Computed values

Compound & Symmetry & System & Theory & Remark & Result & measured \\
\hline
lead selenide & P6$_{3}$/mmc & - & r²SCAN & without LO-TO splitting & highest phonon wavenumber at q = 0 (without LO–TO splitting) 121 cm-1 & - \\
NdRuO3 & Pm-3m & - & LDA & - & total magnetic moment per atom 0.54 μB per atom & - \\
GeHfN$_{2}$ & R$\bar{3}$m & - & rVV10 & - & volume 13.2 Å³ per atom & - \\
TiCr$_{2}$S$_{4}$ & C2/m & +1% uniaxial strain along [001] & GGA-PBEsol & - & electronic density of states near the Fermi level (within about 0.2 eV) 0.518 states/eV per atom; spin polarisation in the vicinity of the Fermi level 28.23 %; highest spin magnetic moment among all atomic sites 2.428 μ_B; E$_{strained}$ − E$_{unstrained}$ 0.597 meV per atom; stress along the uniaxial loading direction (positive for tension) 1.175 GPa & - \\
Pb$_{2}$Si$_{4}$As$_{3}$P$_{3}$ & - & 2D form & GGA-PBEsol & doubtful & ionisation energy 5.28 eV & - \\
VSSe & P3m1 & - & vdW-DF-cx & - & electronic density of states near the Fermi level (within about 0.4 eV) 0.534 states/eV per atom; spin polarisation in the vicinity of the Fermi level -13.99 %; highest spin magnetic moment among all atomic sites 0.793 μ_B & - \\
InSc$_{4}$Y$_{2}$N$_{7}$ & R3m & - & GGA-PBE & - & calculated smallest valence-to-conduction band gap at the same k-point 0.973 eV & - \\
ordered ZrS$_{0.5}$Se$_{1.5}$ & - & 2D form & r²SCAN & doubtful & directionally averaged hole effective mass (harmonic mean) 1.343 m_0 & - \\
barium indium tantalate & P4/mmm & - & r²SCAN & - & volume 14.4 Å³ per atom & - \\
Zr$_{2}$CN & R$\bar{3}$m & -2.25% uniaxial strain along [11-20], other dimensions held & LDA & - & electronic density of states near the Fermi level (within about 0.2 eV) 0.248 states/eV per atom; mean magnitude of the group velocity on the Fermi surface 8.311 10⁵ m/s & - \\
zincblende beryllium oxide & - & - & MACE-MPA-0 (machine-learned potential) & - & volume 7.0 Å³ per atom & BeO (P63mc): volume = 6.90 Å³/atom (diffraction) \\
Pd$_{9}$LaMg$_{2}$ & R$\bar{3}$m & - & PET-OMat-S (machine-learned potential) & - & Hill shear modulus 28.91 GPa; isotropic Young's modulus in the Voigt–Reuss–Hill (VRH) scheme 80.20 GPa; elastic constant C$_{11}$ 174.7 GPa; elastic constant C$_{12}$ 99.84 GPa; elastic constant C$_{13}$ 78.86 GPa; elastic constant C$_{33}$ 199.0 GPa & - \\
In3Al2As5 & R3m & - & HSE & - & calculated smallest valence-to-conduction band gap at the same k-point 1.022 eV & - \\
ordered Hf$_{0.5}$Zr$_{0.5}$N & P4/mmm & -0.8% biaxial strain in the (001) plane & PW91 & - & volume 11.8 Å³ per atom & - \\
Hf2CN & P2/m & - & GGA-PBE & - & ΔH$_{f}$ -1.43 eV atom⁻¹ & - \\
cubic perovskite KZnF3 & Pm-3m & -2.4% uniaxial strain along [001], other dimensions held & r²SCAN & - & E$_{strained}$ − E$_{unstrained}$ 3.739 meV per atom; stress along the uniaxial loading direction (positive for tension) -3.935 GPa & - \\